First-principles data

At the GGA-PBEsol level, tetragonal NbHfPb2O6 (P4/mmm) (+2.4% (110) biaxial strain) shows a volume of 13.8 Å³ per atom.
According to GGA-PBE, SnGe (P63mc) has a volume of 29.9 Å³ per atom.
According to GGA-PBE, rhombohedral ordered Mg0.5Zn0.5O (R-3m) (-0.75% (0001) biaxial strain) has a strain normal to the (0001) plane of 0.425 %.
At the revPBE level, inverse perovskite PbBa3O shows a volume of 34.9 Å³ per atom. As measured, it has a volume of 32.54 Å³/atom (diffraction).
At the GGA-PBE level, rhombohedral Tl2Li4CSe (R-3m) shows a formation energy of 0.04 eV per atom.
According to r²SCAN, 2H-SiC (starting from the wurtzite structure) has an energy relative to the P3m1 structure of 3.86 meV/atom.
At the GGA-PBE level, cubic ordered AlSb0.75As0.25 (P-43m) shows an elastic constant C44 of 38.90 GPa.
At the MACE-MPA-0+D3(BJ) (machine-learned potential) level, monoclinic GaScO3 (C2/m) shows a volume of 11.9 Å³ per atom.
At the r2SCAN+D3(BJ) level, InAs (remark: without LO-TO splitting) shows a highest zone-center phonon of 214 cm⁻¹. In the lab, it shows a highest zone-centre phonon of 215 cm⁻¹ (polycrystal, far-infrared reflectivity).
According to GGA-PBE, rhombohedral ordered Ta0.4Nb0.6N (R-3m) (at 5 gigapascals) has a volume of 10.6 Å³ per atom.
At the GFN1-xTB (tight binding) level, TaWMo2Se8 (P3m1) (-1% biaxial strain in the (0001) plane) shows a density of states within about 0.4 eV of the Fermi level of 0.291 states/eV per atom, an energy relative to the unstrained cell of 2.079 meV/atom and a mean in-plane stress, positive in tension of -1.761 GPa.
At the GGA-PBEsol level, delafossite RhCuO2 (R-3m) (under uniaxial strain of +0.8% in the [1-100] direction) shows a computed smallest direct gap of 0.954 eV.
According to GGA-PBEsol, trigonal InAlYN3 (P3m1) has a density of 6.430 g/cm³, a mean distance to the nearest neighbour of 2.235 Å, a lattice constant a of 3.232 Å, a lattice constant c of 7.783 Å and a mean distance from the Al site to its 6 nearest neighbours of 2.166 Å.
At the LDA level, FeSi (F-43m) (remark: doubtful: it includes the strain energy of another functional's geometry) shows an energy relative to the P213 structure of 1401 meV/atom.
According to rSCAN, orthorhombic GaIn3Ag3Au (Amm2) (remark: doubtful: it includes the strain energy of another functional's geometry) has a formation energy of -0.01 eV per atom.
At the GGA-PBE level, rhombohedral ordered AlP0.8As0.2 (R3m) shows a bulk modulus of 79 GPa.
At the GGA-PBEsol level, epsilon-TaN (P-62m) shows an elastic constant C33 of 709.6 GPa, an elastic constant C44 of 207.1 GPa, a Poisson's ratio (Hill average) of 0.245, a longitudinal speed of sound in a polycrystal of 6.392 km/s, a transverse speed of sound in a polycrystal of 3.714 km/s and an elastic Debye temperature of 549.4 K.
According to GGA-PBE, tetragonal ordered Ba0.5Sr0.5HfO3 (P4/mmm) (under uniaxial strain of -0.5% in the [001] direction) (remark: doubtful) has a hole mass (harmonic mean over directions) of 1.265 m_e.
At the PET-MAD-S 1.6 (machine-learned potential) level, trigonal Cu2Pt (P-3m1) (+1% (0001) biaxial strain) shows a lowest optical phonon at the zone centre (negative if imaginary) of 85.69 cm⁻¹.
According to GGA-PBE, B2 CdSc (Pm-3m) has a volume of 22.3 Å³ per atom.
At the GGA-PBEsol level, Pb2ZrTiO6 (Amm2) (+2% uniaxial strain along [100]) shows a computed band gap of 2.19 eV.
At the GGA-PBEsol level, Ge2Si3 (Imm2) (+1% uniaxial strain along [001]) shows a hole mass (harmonic mean over directions) of 0.163 m_e, an energy relative to the unstrained cell of 0.703 meV/atom and a uniaxial stress, positive in tension of 1.118 GPa.
At the GGA-PBEsol level, a 2D form of ordered W0.5Mo0.5Se2 (uniaxial ΔL/L_0 = +0.75% along the in-plane direction orthogonal to a shortest lattice vector) shows a computed band gap of 1.44 eV.
At the PET-OMat-S+D3(BJ) (machine-learned potential) level, SnSi7C8 (P3m1) shows a shear modulus (Hill average) of 159.7 GPa, a Young's modulus (Hill average) of 379.4 GPa, an elastic constant C11 of 435.1 GPa, an elastic constant C12 of 95.70 GPa, an elastic constant C13 of 63.42 GPa and an elastic constant C33 of 507.5 GPa.